DFT results

1. ordered Hf0.75Ti0.25Ge [Cmmm]: MACE-MPA-0 (machine-learned potential) lowest q = 0 optical phonon frequency ν_opt (minus sign if imaginary) 67.48 cm^-1
2. rock-salt tin telluride [Fm-3m], -3% biaxial strain in the (001) plane: r2SCAN lowest q = 0 optical phonon frequency ν_opt (minus sign if imaginary) -29.65 cm^-1
3. titanium disulfide [P-3m1], +1.5% biaxial strain in the (0001) plane, other dimensions held: GFN1-xTB (tight binding) (remark: doubtful: it relaxed to a cell whose proportions differ from the given one's by over 8%) lowest q = 0 optical phonon frequency ν_opt (minus sign if imaginary) 212.0 cm^-1
4. zirconium ditelluride, 2D slab, +0.5% uniaxial strain along a shortest lattice vector: PBE lowest q = 0 optical phonon frequency ν_opt (minus sign if imaginary) 95.13 cm^-1
5. Y2InN3 [Immm]: PBE lowest q = 0 optical phonon frequency ν_opt (minus sign if imaginary) 97.46 cm^-1
6. SnSrHf2O6 [P4/mmm], at 3 GPa: PET-OMat-S (machine-learned potential) lowest q = 0 optical phonon frequency ν_opt (minus sign if imaginary) -141.2 cm^-1
7. Cd2SeTe [P3m1], -0.5% biaxial strain in the (11-20) plane: Stillinger-Weber (force field) lowest q = 0 optical phonon frequency ν_opt (minus sign if imaginary) 62.65 cm^-1
8. ZnTiSn [P6_3/mmc]: PET-OMat-S (machine-learned potential) lowest q = 0 optical phonon frequency ν_opt (minus sign if imaginary) 58.15 cm^-1
9. ZrS2, sheet, on the lattice of TaS2: SevenNet-l3i5 (machine-learned potential) lowest q = 0 optical phonon frequency ν_opt (minus sign if imaginary) 208.1 cm^-1
10. HgAl3 [P-6m2]: PET-MAD-S 1.6 (machine-learned potential) lowest q = 0 optical phonon frequency ν_opt (minus sign if imaginary) 24.11 cm^-1
11. GeSn2C2 [R3m]: PET-OMAD-S (machine-learned potential) lowest q = 0 optical phonon frequency ν_opt (minus sign if imaginary) 28.97 cm^-1
12. L12 AuCu3 [Pm-3m]: CHGNet 0.3.0 (machine-learned potential) lowest q = 0 optical phonon frequency ν_opt (minus sign if imaginary) 85.50 cm^-1
13. Co4NbZrSi4 [C2/m]: MACE-MPA-0 (machine-learned potential) lowest q = 0 optical phonon frequency ν_opt (minus sign if imaginary) 106.6 cm^-1
14. hafnium diselenide, 2D slab: r2SCAN lowest q = 0 optical phonon frequency ν_opt (minus sign if imaginary) 102.6 cm^-1
15. K3Ta2NbO9 [P4/mmm], +4.5% shear strain between [100] and [001]: PBEsol lowest q = 0 optical phonon frequency ν_opt (minus sign if imaginary) -170.5 cm^-1
16. ZrCrN2 [P4/mmm]: MACE-MPA-0 (machine-learned potential) lowest q = 0 optical phonon frequency ν_opt (minus sign if imaginary) 128.6 cm^-1
17. BaSrZr2O6 [Amm2], started as Amm2: rigid-ion Morse (force field) (remark: doubtful) lowest q = 0 optical phonon frequency ν_opt (minus sign if imaginary) 75.84 cm^-1
18. AuCu3In4 [P3m1]: MACE-MPA-0 (machine-learned potential) lowest q = 0 optical phonon frequency ν_opt (minus sign if imaginary) 19.86 cm^-1
19. Zn2SSe [P3m1]: PBE lowest q = 0 optical phonon frequency ν_opt (minus sign if imaginary) 59.34 cm^-1
20. NiCu2 [Fm-3m]: PBEsol (remark: doubtful: differences from other cells or methods may come from unequal k-meshes, smearings or other settings) lowest q = 0 optical phonon frequency ν_opt (minus sign if imaginary) 190.5 cm^-1
21. Cd2SSe, sheet: PBE lowest q = 0 optical phonon frequency ν_opt (minus sign if imaginary) 55.36 cm^-1
22. CdZn2Te3 [P6_3mc]: MACE-MPA-0 (machine-learned potential) lowest q = 0 optical phonon frequency ν_opt (minus sign if imaginary) 20.18 cm^-1
23. Al3NP2 [I-4m2]: PBE lowest q = 0 optical phonon frequency ν_opt (minus sign if imaginary) 128.5 cm^-1
24. lithium magnesium borate [C2/c]: PBEsol lowest q = 0 optical phonon frequency ν_opt (minus sign if imaginary) -99.14 cm^-1, mean clamped-ion dielectric constant 2.898, orientationally averaged refractive index in the long-wavelength limit 1.702
25. MoSeTe [P-6m2], -2% biaxial strain in the (0001) plane: rev-vdW-DF2 lowest q = 0 optical phonon frequency ν_opt (minus sign if imaginary) 26.89 cm^-1
26. ordered Sn0.25Si0.75 [P3m1], on the lattice of GeSi3: CHGNet 0.3.0 (machine-learned potential) lowest q = 0 optical phonon frequency ν_opt (minus sign if imaginary) 36.74 cm^-1
27. ScAlBN3 [P3m1]: PET-OMat-S (machine-learned potential) lowest q = 0 optical phonon frequency ν_opt (minus sign if imaginary) -45.95 cm^-1
28. ZrHfNbN3 [Imm2]: MACE-MPA-0 (machine-learned potential) lowest q = 0 optical phonon frequency ν_opt (minus sign if imaginary) 73.41 cm^-1
29. ordered Ga0.5Al0.5N [P4/mmm], -3% uniaxial strain along [001]: PBE lowest q = 0 optical phonon frequency ν_opt (minus sign if imaginary) 202.4 cm^-1, mean clamped-ion dielectric constant 6.570 [experiment: Ga0.5Al0.5N (alloy, P63mc): electronic permittivity 4.4 (film, in the basal plane, infrared ellipsometry)]
30. Ag3Cu3Sn2 [P-6m2]: MACE-MPA-0 (machine-learned potential) lowest q = 0 optical phonon frequency ν_opt (minus sign if imaginary) 49.16 cm^-1
31. Ti3NbO8 [Immm]: SevenNet-l3i5 (machine-learned potential) lowest q = 0 optical phonon frequency ν_opt (minus sign if imaginary) 56.32 cm^-1
32. ScAlP2 [P3m1]: PBE lowest q = 0 optical phonon frequency ν_opt (minus sign if imaginary) 74.68 cm^-1, mean clamped-ion dielectric constant 8.788, orientationally averaged refractive index in the long-wavelength limit 2.965